DFT results

[optB88-vdW] LaCo2B2 (I4/mmm), at 3 GPa: volume = 13.1 Å³/atom
[HSE] theta-MnN (I4/mmm), +3% uniaxial strain along [110]: volume = 9.5 Å³/atom
[rev-vdW-DF2] rhombohedral SiP (R3m, No. 160), at 4 GPa: volume = 18.6 Å³/atom; vs experiment: SiP (Cmc21) at ambient pressure: volume = 20.64 Å³/atom (293 K, diffraction)
[GGA-PBEsol] monoclinic GaMo2C (C2/m, No. 12) (remark: doubtful: it relaxed to a cell whose proportions differ from the given one's by over 8%): volume = 13.2 Å³/atom
[GGA-PBEsol] orthorhombic Mo3WC4 (Pmm2, No. 25): volume = 10.2 Å³/atom
[GGA-PBEsol] monoclinic Bi2Au2Rb3Cs (Pm, No. 6): volume = 39.3 Å³/atom
[PET-OMAD-S (machine-learned potential)] tetragonal PdZr2Sb3 (P-4m2, No. 115): volume = 21.8 Å³/atom
[r2SCAN+rVV10+SOC] rhombohedral Bi2CaS4 (R-3m, No. 166): volume = 25.3 Å³/atom